First-principles data

Formula, Space group, Method, Remark, Formation energy [eV/atom], experiment
cesium bismuth niobium chloride Cs4BiNbCl12, No. 166, DFT-r2SCAN, -, -1.9, -
In3GaN3Sb, No. 6, PET-OMAD-S (machine-learned potential), -, 0.2, -
Ta-Mn-Ir-Al compound TaMnIrAl, No. 216, RPBE, -, -0.6, -
Re-Fe-Pt compound Re3Fe3Pt2, No. 38, DFT-PBEsol, -, -0.1, -
copper indium bromide CuInBr4, No. 12, MACE-MPA-0+D3(BJ) (machine-learned potential), -, -0.9, -
potassium strontium nickel oxide KSrNiO3, No. 64, PBE+U, -, -1.9, -
lithium calcium tin oxide Li2CaSnO4, No. 164, PBE+D3(BJ), -, -2.0, -
GaAl2BN4, No. 25, DFT (LDA), doubtful: it includes the strain energy of another functional's geometry, -0.7, -
ruthenium silicide RuSi, No. 225, DFT (LDA), -, 0.0, RuSi (phase not stated): formation enthalpy -15.9 kcal/mol (298 K)
scandium telluride ScTe, No. 225, PET-OMAD-S (machine-learned potential), -, -1.2, -
Co-Cu-Sn compound Co3Cu3Sn2, No. 38, DFT-PBEsol, -, 0.0, -
strontium lead tin fluoride Sr2PbSnF8, No. 99, PET-MAD-S 1.6+D3(BJ) (machine-learned potential), -, -3.3, -
alumotantite (AlTaO4), -, DFT-PBE, -, -2.9, -
lutetium scandium tantalum oxide LuScTa2O8, No. 82, WC, doubtful: it includes the strain energy of another functional's geometry, -3.2, -
Mn-Pt-Ni compound MnPt4Ni3, No. 99, DFT-r2SCAN, doubtful: it includes the strain energy of another functional's geometry, -0.2, -
tungsten titanium oxide WTiO4, No. 65, revPBE, -, -2.3, -
calcium zirconium titanium oxide Ca2ZrTiO6, No. 87, DFT-r2SCAN, -, -3.5, -
Sn2FeTaO6, Fm-3m, DFT-PBEsol, not the ground state, -1.7, -
In4AsPSb2, No. 6, PET-MAD-S 1.6 (machine-learned potential), -, -0.3, -
scandium gallium aluminum oxide ScGa2AlO6, No. 8, WC, doubtful: it includes the strain energy of another functional's geometry, -2.5, -
GaIn2BN4, Cm, DFT-PBE, -, 0.1, -
aluminum lutetium scandium oxide Al2LuScO6, No. 187, DFT-PBEsol, -, -2.9, -
Fe-Ni compound Fe7Ni, No. 65, DFT-PBEsol, -, 0.0, -
CdGeAs4P2, P-6m2, DFT-PBEsol, -, 0.1, -
BeGeN2, No. 187, r2SCAN+D3(BJ), doubtful: it includes the strain energy of another functional's geometry, 0.4, -
lithium bismuth fluoride LiBiF4, No. 166, DFT-PBE, -, -2.4, -
Pt2GeSi, Pmc21, LAK, doubtful: it includes the strain energy of another functional's geometry, -0.5, -
mercury silver bromide HgAgBr2, No. 160, DFT-PBEsol, -, -0.2, -
niobium nitride NbN, No. 189, PW91, -, -1.4, "NbN (phase not stated): formation enthalpy -237.42 kJ/mol, or -1.2304 eV/atom (298 K)"
CuPt-ordered GaAlAs2, -, MACE-MPA-0 (machine-learned potential), -, -0.4, -
fluorite-type PtAl2, No. 225, MS2, -, -0.9, formation enthalpy -252 kJ/mol (quoted from the de Boer and Pretorius compilations)
titanium oxide Ti3O, No. 149, DFT-PBE, doubtful: it includes the strain energy of another functional's geometry, -1.4, -